Calculated properties

compound & symmetry & functional & remark & volume [Å³ per atom] & experimental value \\
\hline
Cu2TlSe2 & I4/mmm & PBEsol & - & 20 & - \\
ordered Cd0.5Hg0.5S & R3m & r²SCAN & - & 26 & - \\
WMoSTe3 & C2/m & rVV10 & - & 25 & - \\
HfZr5 & P6/mmm & PBEsol & - & 22 & - \\
lanthanum orthotantalate & P2/c & MACE-MPA-0 (machine-learned potential) & - & 14 & LaTaO4 (Cmc21): volume = 13.72 Å³/atom (diffraction) \\
ZnGeN2 & R-3m & PBE & - & 10 & ZnGeN2 (Pna21): volume = 11.40 Å³/atom (diffraction) \\
HfRh3 & Pm-3m & PET-OMat-S (machine-learned potential) & - & 15 & volume = 14.96 Å³/atom (diffraction) \\
ordered Hf0.5Ti0.5O2 & P2/c & MACE-MPA-0 (machine-learned potential) & - & 13 & - \\
half-Heusler ScAuSn & - & PBEsol & - & 22 & volume = 22.04 Å³/atom (diffraction) \\
BaN2 & C2/c & PET-MAD-S 1.6 (machine-learned potential) & - & 18 & volume = 18.39 Å³/atom (295 K, diffraction) \\
LiMoC2 & R-3m & r²SCAN & - & 11 & - \\
Zr5SiSb3 & P6_3/mcm & LDA & - & 20 & - \\
SrCa3Zn2N4 & Amm2 & MACE-MPA-0 (machine-learned potential) & - & 17 & - \\
YSc4AlInN7 & Cm & SevenNet-0 (machine-learned potential) & - & 12 & - \\
A-type gadolinium(III) oxide & - & PBEsol & - & 14 & Gd2O3 (Ia-3): volume = 15.70 Å³/atom (diffraction) \\
TiNbAlC & P-3m1 & PET-OMat-S (machine-learned potential) & - & 14 & - \\
PbTa2SiC2Ge2 & P2 & PBE & - & 19 & - \\
ordered Ga0.4Al0.6Sb & Cm & PET-MAD-S 1.6 (machine-learned potential) & - & 29 & - \\
chalcopyrite cadmium silicon diarsenide & I-42d & r²SCAN & - & 24 & - \\
ordered Mg0.5Cd0.5Cl2 & P2/c & LDA & - & 22 & - \\
magnesium monoxide & Fm-3m & r²SCAN & - & 9 & volume = 9.35 Å³/atom (300 K, diffraction) \\
RbInBr4 & P21/c & PET-MAD-S 1.6+D3(BJ) (machine-learned potential) & - & 34 & - \\
silver fluoroborate & Cmcm & PBEsol & - & 13 & AgBF4 (Pnma): volume = 12.09 Å³/atom (diffraction) \\
KNaAg4S3 & Cm & PBEsol & - & 21 & - \\
Mg2Zn2Si4P3N5 & P1 & SevenNet-l3i5 (machine-learned potential) & - & 14 & - \\
HfZrTi2Si4 & Pm & PET-OMat-S (machine-learned potential) & - & 16 & - \\
ordered Sn0.75Si0.25C & P-43m & PBEsol+D3(BJ) & - & 14 & - \\
PdNiGeSi & Pmn2_1 & SevenNet-0 (machine-learned potential) & doubtful: it relaxed to a cell whose proportions differ from the given one's by over 8% & 14 & - \\
Al4InP3Sb2 & Cm & PET-MAD-S 1.6 (machine-learned potential) & - & 25 & - \\
chalcopyrite magnesium silicon arsenide & - & r²SCAN & - & 23 & - \\
rock salt strontium monoxide & - & PBE & - & 18 & volume = 17.19 Å³/atom (298 K, diffraction) \\
ScGaN2 & P3m1 & PBE & - & 13 & - \\